First-principles data

Within GGA-PBEsol, TiSi6C7 (R3m) (+0.75% uniaxial strain along [0001]) is found to have an effective mass of electrons of 1.15 mₑ.

alpha-gallium oxide (-0.8% biaxial strain in the (0001) plane) was studied in GGA-PBEsol, where its effective mass of electrons equals 0.23 mₑ. Measurements on Ga2O3 (alpha (corundum, rhombohedral), R-3c) find an electron mass of 0.316 m_e (film, along c, infrared ellipsometry).

ZnAl2GeN4 (Pm) was studied in GGA-PBE, where its effective mass of electrons equals 0.24 mₑ.

PbSbAsO6 (P-31c) (+2.4% biaxial strain in the (0001) plane, other dimensions held) was studied in DFT-LDA, where its effective mass of electrons equals 0.35 mₑ.